compound; space group; system; functional; remark; result; experiment
Al₅Ra₃; P6₃/mmc, #194; (0001) face; DFT-r2SCAN; -; surface energy per unit area 0.44 J/m2; -
defect chalcopyrite cadmium gallium selenide; -; -; DFT-HSE06; -; computed E_g 2.44 eV; band gap 2.43 eV
La2Cu5Ga3; Ibam; (130) surface; DFT-r2SCAN; -; surface energy per unit area 1.18 J/m2; -
Ga₈La₃; Immm, #71; -; DFT-r2SCAN; -; bulk elastic modulus 73 GPa; -
B4 zinc oxide; -; copper at an interstitial site; a hydrogen-like model (on r2SCAN's band mass); a hydrogen-like estimate; donor CTL below the CB minimum 0.03 eV; -
V₃TaC; Pnma, #62; (102) face; DFT-r2SCAN; -; workfunction 4.08 eV; -
In₂MgGeN₄; Pmn2₁, #31; (120) face; DFT-r2SCAN; -; surface energy per unit area 1.66 J/m2; -
BeGeAs₂; I-42d, #122; -; r2SCANh; -; "computed lowest direct bandgap 1.83 eV; ρ 4.89 g/cm3; formation energy with respect to competing phases -68 meV atom⁻¹"; -
KNaCdO2; C2/m; -; DFT-r2SCAN; -; "rigidity modulus 22 GPa; elastic modulus 54 GPa"; -
PdLaSb₂; P4/nmm, #129; compare: mixture; PBEsol against the same mixture relaxed again; -; PBEsol energy relative to the mixture of competing phases -20 meV atom⁻¹; -
BiPd₆Fe; Fm-3m, #225; -; DFT-r2SCAN; -; bulk elastic modulus 163 GPa; -
ScNaP₂S₆; Fdd2, #43; (111) face; DFT-r2SCAN; may be polar; surface energy per unit area 0.34 J/m2; -
NiTi₄C₂; I4/mmm, #139; -; DFT-r2SCAN; -; "rigidity modulus 106 GPa; elastic modulus 267 GPa"; -
MgCs₄F₆; R-3c, #167; -; r2SCAN+rVV10; -; "rigidity modulus 15 GPa; elastic modulus 38 GPa"; -
W₂AgYO₈; C2/m, #12; -; r2SCAN+rVV10; -; total magnetic moment per atom 0.00 μB/atom; -
Cu8ZrSi3S12; P1; -; B3LYP; -; computed E_g 2.52 eV; -
YHf2N3; P-3m1; (10-12) surface; RPBE; -; hydrogen adsorption energy calculated with the RPBE functional -0.419 eV; -
scandium monosulfide; P6₃/mmc, #194; -; DFT-r2SCAN; -; total magnetic moment per atom 0.00 μB/atom; -
CuAg₂SbS₄; I-42m, #121; -; DFT-r2SCAN; -; cell volume per atom 22.4 A^3/atom; -
PrO(NO3); Aem2; -; r2SCAN+D4; -; formation enthalpy -1.78 eV per atom; -
silicon diselenide; Fdd2, #43; no spin; r2SCAN+rVV10; -; formation enthalpy -0.49 eV per atom; SiSe2 (phase not stated): formation enthalpy -177.6 kJ/mol, or -0.6136 eV/atom (single crystal, 298.15 K, fluorine combustion calorimetry)
Cu2InBSe4; I-42m; -; r2SCAN+rVV10; -; cell volume per atom 20.1 A^3/atom; -
SnPb₃Te₄; P4/mmm, #123; neutral missing tellurium atom, Te-rich; r2SCAN+rVV10; -; E_form 2.20 eV; -
Ti₈Al₇SbN₁₆; P-1, #2; (001) face; DFT-r2SCAN; -; surface energy per unit area 0.91 J/m2; -
RuSi₂; Cmce, #64; -; DD-r2SCANH with spin-orbit coupling; -; lowest direct band-to-band transition energy minus band gap in DD-r2SCANH 0.00 eV; -
AlBiS₃; Ama2, #40; -; G0W0 with spin-orbit coupling; -; computed E_g 2.45 eV; -
Pd2ThO4; I41/a; interstitial He; DFT-r2SCAN; -; "binding energy (BE) of one additional He atom -2.11 eV; relaxation volume of one He interstitial 5.0 Å3; He-induced change in net cell magnetic moment (one atom added) 0.00 μB"; -
Pd₂Sc₂Er₅Te₂; Imm2, #44; -; DFT-r2SCAN; -; formation enthalpy -0.92 eV per atom; -
SrZrB₂O₆; R-3, #148; -; r2SCAN0; -; "computed lowest direct bandgap 7.75 eV; ρ 4.07 g/cm3; formation energy with respect to competing phases 3 meV atom⁻¹"; -
Sn₃Zn₃Cu₆Se₄S₈; Cm, #8; palladium on the copper site; the study of a defect (r2SCAN, against HSE06's band edges); -; defect formation enthalpy at mid-gap E_F under the growth conditions most favourable to the defect 1.39 eV; -
ZnPdP2O7; Imma; (110) surface; DFT-r2SCAN; -; surface energy per unit area 0.88 J/m2; -
MoLu₂O₆; C2/c, #15; -; DFT-HSE06; -; "computed lowest direct bandgap 3.46 eV; ρ 8.14 g/cm3; formation energy with respect to competing phases 19 meV atom⁻¹"; -